Q: What does PBEsol give for monoclinic titanium orthosilicate (TiSiO4) (space group C2, monoclinic)?
A: The V/N is 18.1 Å^3/atom.

When Si (Fd-3m) is measured, the volume is 20.02 Å³/atom (300 K, diffraction).
Q: What does RPBE give for diamond cubic Si (space group Fd-3m)?
A: The V/N is 20.8 Å^3/atom.